1. Cd2HgSe3 in Cc, #9, biaxial ε∥ = -1.5%, (001) plane: MACE-MPA-0 (machine-learned potential) (remark: without LO-TO splitting) highest zone-center phonon frequency 168 cm-1
2. Ti5Ge in Cmmm, #65: r2SCAN meta-GGA (remark: without LO-TO splitting) highest zone-center phonon frequency 292 cm-1
3. CaPb2SnTe4 in P4/mmm, #123: HSE06 hybrid DFT (remark: without LO-TO splitting) highest zone-center phonon frequency 149 cm-1
4. alpha-nitrogen (N), at p = 4.5 GPa: HSE06+D3 (remark: without LO-TO splitting) highest zone-center phonon frequency 2577 cm-1; vs experiment: N2 (Pa-3) at ambient pressure: highest zone-centre phonon 2328 cm⁻¹ (Raman)